First-principles data

Within r2SCAN, Zn_In in AuInGe2N4 in I-4, tetragonal (sublattice concentration 1/4) (remark: doubtful) is found to have a N(E) within ~0.4 eV of EF of 0.144 states/eV per atom.
A two-dimensional structure of 2H-WTe2 in P63/mmc, hexagonal (4 layers thick) was studied in rev-vdW-DF2, where its IP equals 4.88 eV.
the (110) zinc-blende InBi surface (19.4 Å thick) was studied in PET-OMat-S (machine-learned potential), where its surface energy γ equals 0.24 J/m².
LiAgPdH2 in Cmcm was studied in r2SCAN (remark: doubtful), where its average distance between each Li atom and its closest neighbour equals 2.096 Å.
Within BLYP, a vanadium-for-Ta substitution in TaNbO5 in P2/m, monoclinic (sublattice concentration 1/4) is found to have a theoretical maximum bandgap in the neighbourhood of the Fermi energy of 1.521 eV and a theoretical energy gap between occupied and unoccupied states of 1.521 eV.
Within PBE+D3(BJ), Ta2ZnS4 in P-3m1 (remark: doubtful) is found to have a N(E) within ~0.2 eV of EF of 0.152 states/eV per atom.
Within vdW-DF-cx, a two-dimensional structure of TiSnSe4 in C2/m, monoclinic (2 layers thick) is found to have a theoretical energy band gap of 0.00 eV.
Within PBE, GeSiN2S in Cm, monoclinic is found to have a me* of 0.45 m_e.
the (10-10) wurtzite SnC surface (9.2-Å-thick slab passivated with hydrogen) was studied in PBEsol, where its theoretical energy band gap equals 1.88 eV.
In the lab, SnO2 (P42/mnm) shows an ionisation energy of 7.9 eV (valence band maximum relative to vacuum). the (0001) SnO2 surface in P3221, trigonal (6.3 Å thick) was studied in HSE06, where its IP equals 8.91 eV.
Within PBE, the (10-10) MgZnSe2 surface in P63mc, hexagonal (7.2 Å thick) is found to have a surface energy γ of 0.38 J/m².
A two-dimensional structure of As2O3 in P21/c, monoclinic (2 layers thick) was studied in PBE+D3(BJ), where its IP equals 6.07 eV.
GaTaC2 in R3m, rhombohedral was studied in SCAN (remark: doubtful: it includes the strain energy of another functional's geometry), where its heat of formation equals 0.22 eV/atom.
A neutral C-on-Si antisite (site 2 of 2) in TiSiC2 in P3m1 (32-atom cell, from the pure elements) was studied in r2SCAN, where its defect formation energy equals 5.07 eV.
Experimentally, GaSe (P-6m2) has a work function of 5.2 eV (ultraviolet photoemission in ultrahigh vacuum). the (11-20) GaSe surface in P63/mmc, hexagonal (3.8 Å thick) was studied in PBE, where its vacuum work function equals 4.47 eV.
the (100) PtAu5 surface in C2/m, monoclinic (21.2 Å thick) was studied in LDA (VWN), where its N(E) within ~0.2 eV of EF equals 0.382 states/eV per atom.
In the lab, CuBiS2 (Pnma) shows a formation enthalpy of -138.2 kJ/mol (298 K, EMF). Within r2SCAN, CuBiS2 in Pnma is found to have a heat of formation of -0.38 eV/atom.
Within PBEsol, N_H in δ-TiH2 in Fm-3m, cubic (sublattice concentration 1/16) is found to have a substitutional energy of -0.97 eV.
the (100) Ga2S3 surface in Imm2, orthorhombic (3.6 Å thick) was studied in PBEsol+D3 (remark: doubtful: it includes the strain energy of another functional's geometry), where its surface energy γ equals 0.59 J/m².
Experiment gives undoped AgCl (Fm-3m) a band gap of 3.0 eV. Neutral V_Ag in B1 AgCl (simulation box of 32 atoms) was studied in r2SCAN, where its theoretical maximum bandgap in the neighbourhood of the Fermi energy equals 1.622 eV and its theoretical energy gap between occupied and unoccupied states equals 0.000 eV.
the (11-20) AgTaO3 surface in R-3c, rhombohedral (8.2 Å thick) was studied in PBEsol, where its IP equals 5.86 eV.
Neutral Se_Te in a sheet of WSeTe (simulation box of 36 atoms) was studied in r2SCAN (remark: doubtful), where its conduction band minimum below the vacuum level equals 3.46 eV.
Within AM05, Ir3Te2Se4 in Cm, monoclinic (remark: doubtful: it includes the strain energy of another functional's geometry) is found to have an E_mix (ref. IrTe2 and IrSe2, both C2/m) of 8.781 meV/atom.
Within PBE, Sb_S in Pt3SSe5 in P3m1, trigonal (sublattice concentration 1/4) is found to have a N(E) within ~0.4 eV of EF of 0.237 states/eV per atom.
LaScTa2O8 in C222, orthorhombic was studied in WC (remark: doubtful: the cell and its end members may not have kept one structure), where its E_mix (ref. ScTaO4 and LaTaO4, both I-4m2) equals 9.207 meV/atom.
Within AM05, L12 Pd3Pt (remark: doubtful) is found to have a N(E) within ~0.4 eV of EF of 1.611 states/eV per atom.
Within PET-OMAD-S (machine-learned potential), neutral V_Se (site 4 of 5) in Cd3Zn3SSe5 in P3m1, trigonal (36-atom supercell, referenced to the pure elements) is found to have a defect formation energy of 2.17 eV.
P_Se (site 1 of 3) in W3MoSe3Te5 in Pm, monoclinic (sublattice concentration 1/6) was studied in optB88-vdW, where its N(E) within ~0.4 eV of EF equals 0.319 states/eV per atom.
Within r²SCAN+D3(BJ), Hf2Sn2S3Te4Se in Pm is found to have an atomic volume of 28.3 Å^3/atom.
A sheet of SnGeSSe3 was studied in PBEsol+D3 (remark: doubtful), where its conduction band minimum below the vacuum level equals 5.33 eV.
A neutral Ge vacancy (site 1 of 5) in Si6Ge5Sn in P3m1 (36-atom cell) was studied in PBEsol (remark: doubtful: the moment doesn't fit the electron count, so bands are partly filled on this k-mesh), where its cell spin magnetic moment equals 0.665 μB and its largest local spin magnetic moment μ_spin equals 0.130 μB.
HfZr3Ge2Si6 in C2, monoclinic was studied in PET-OMat-S (machine-learned potential), where its atomic volume equals 17.0 Å^3/atom.